At the DFT (r2SCAN) level, CaSF (Cmce) (T = 300 K) shows a lattice thermal conductivity within one 100 nm grain (a) of 2.1 W/(m K), a lattice thermal conductivity within one 100 nm grain (b) of 3.6 W/(m K) and a lattice thermal conductivity within one 100 nm grain (c) of 3.5 W/(m K). At the r2SCAN+U and HSE06 level, NiTi3Sn2(PO4)6 (R3) shows a highest polar longitudinal frequency of 1258 cm-1. At the HSE06 + spin-orbit coupling level, holes in Ba3Sc2MoO9 (P-3m1) shows a Seebeck coefficient at 300 K (doping 1e+18 per cm³) of 682 μV/K, a Seebeck coefficient at 300 K (doping 1e+19 per cm³) of 485 μV/K, a Seebeck coefficient at 300 K (doping 1e+20 per cm³) of 302 μV/K and a Seebeck coefficient at 300 K (doping 1e+21 per cm³) of 152 μV/K. According to r2SCAN+rVV10, NH4F·NH3 (Pca21) has a mean on site force constant (N) of 856 N/m, a mean on site force constant (H) of 248 N/m and a mean on site force constant (F) of 58 N/m. According to DFT (r2SCAN), BaTi2O5 (Pnma) has an isochoric specific heat at 298 K of 0.487 J/(g K). At the r2SCAN and HSE06 level, CuSeO4 (P21/m) shows a strongest infrared line of 697 cm-1, a strongest infrared line's intensity of 696 km/mol, a total infrared intensity of 2988 km/mol and a highest polar longitudinal frequency of 955 cm-1. According to r2SCAN + spin-orbit coupling, conduction electrons in Te2O3F2 (P-1) has a Seebeck coefficient at 900 K (doping 1e+18 per cm³) of -727 μV/K, a Seebeck coefficient at 900 K (doping 1e+19 per cm³) of -529 μV/K, a Seebeck coefficient at 900 K (doping 1e+20 per cm³) of -333 μV/K and a Seebeck coefficient at 900 K (doping 1e+21 per cm³) of -148 μV/K. At the r2SCAN+rVV10 level, HgCd2Te3 (Cmc21) shows a formation energy of -0.39 eV/atom. Experiment gives FeB (Pnma) a bulk modulus of 248 GPa (powder, X-ray diffraction in a diamond anvil cell to 24 GPa). According to DFT (r2SCAN), FeB (Cmcm) has a highest mode slope of 3.4 cm-1/GPa, a highest mode Gruneisen parameter of 1.08, a least Gruneisen parameter of modes from 50 cm-1 of 1.08 and a bulk modulus of 258 GPa. According to r2SCAN + spin-orbit coupling, Sb2S3 (P21/c) has a undoped conductivity over relaxation time (900 K) of 0.00015 ×10¹⁸ per Ω m s. According to DFT (r2SCAN), CaAu2Si2 (I4/mmm) has a phonon energy below which half of the resistivity at 77 K lies of 7.3 meV. In experiments on SrCu2(BO3)2 (I-42m), the volume is 12.21 Å³/atom (100 K, diffraction). At the DFT (r2SCAN) level, SrCu2(BO3)2 (I-42m) shows a volume of 12.3 Å³/atom.